According to r2SCAN, SrZn2F6 (space group C2/m) (-2.4% biaxial strain in the (001) plane) has a unit-cell parameter a of 9.943 angstrom, a b-axis length of 3.914 angstrom, a unit cell dimension c of 7.425 angstrom, a ρ of 4.291 g/cc, a mean nearest-neighbour distance of 2.032 angstrom and a shortest bond length from Zn to its first coordination sphere of 1.977 angstrom.
At the PBEsol level, bismuth-IV (space group Cmce, No. 64) shows a unit-cell parameter a of 11.34 angstrom, a b-axis length of 6.660 angstrom, a unit cell dimension c of 6.535 angstrom, a ρ of 11.25 g/cc and a mean nearest-neighbour distance of 3.293 angstrom. As measured, Bi (Cmce) has a = 4.53, c = 4.87 Å (film, 1 layer, 295 K, STM, on the paper's own axes). As measured, Bi (phase not stated) has a density of 9.8 g/cm³ (solid phase).
According to r2SCAN, BaSe3 (barium triselenide) (space group Cmcm, No. 63) has a unit-cell parameter a of 8.446 angstrom, a b-axis length of 10.80 angstrom, a unit cell dimension c of 6.009 angstrom, a ρ of 4.535 g/cc and a mean nearest-neighbour distance of 2.596 angstrom. In experiments on BaSe3 (BaS3 type, P-421m), the density is 5.52 g/cm³ (X-ray powder diffraction).
At the HSE06 level, Ga2Se2Te (space group I41md) shows a unit-cell parameter a of 7.359 angstrom, a unit cell dimension c of 10.90 angstrom, a ρ of 4.781 g/cc, a mean nearest-neighbour distance of 2.458 angstrom, a shortest bond length from Se to its first coordination sphere of 2.430 angstrom and a longest center-to-vertex distance in the Se coordination polyhedron of 2.477 angstrom. As measured, Ga2Se2Te (I41md) has a = 7.261, c = 10.72 Å (diffraction).
At the rVV10 level, Ge1 P1 Te3 (space group R-3, No. 148) shows a unit-cell parameter a of 7.086 angstrom, a ρ of 5.230 g/cc, a mean nearest-neighbour distance of 2.622 angstrom and a shortest bond length from Te to its first coordination sphere of 2.665 angstrom.
At the r2SCAN level, In1 Sr4 Zn1 (space group P4/mmm, No. 123) (+2.4% strain applied along the [001] axis) shows a unit-cell parameter a of 3.984 angstrom, a unit cell dimension c of 14.92 angstrom, a ρ of 3.721 g/cc, a mean nearest-neighbour distance of 3.439 angstrom, a shortest bond length from Zn to its first coordination sphere of 3.382 angstrom and a longest center-to-vertex distance in the Zn coordination polyhedron of 3.382 angstrom.
According to PBEsol, B1 C1 La4 Ni2 Zn2 (space group I4/mmm, No. 139) has a unit-cell parameter a of 7.525 angstrom, a unit cell dimension c of 7.408 angstrom, a ρ of 6.545 g/cc and a mean nearest-neighbour distance of 2.426 angstrom.
According to r2SCAN, ordered Mg0.5Zn0.5O (space group P4/mmm, No. 123) (-1% strain applied along the [110] axis) has a unit-cell parameter a of 2.991 angstrom, a unit cell dimension c of 4.248 angstrom, a ρ of 5.319 g/cc, a mean nearest-neighbour distance of 2.101 angstrom, a shortest bond length from O to its first coordination sphere of 2.101 angstrom and a longest center-to-vertex distance in the O coordination polyhedron of 2.129 angstrom.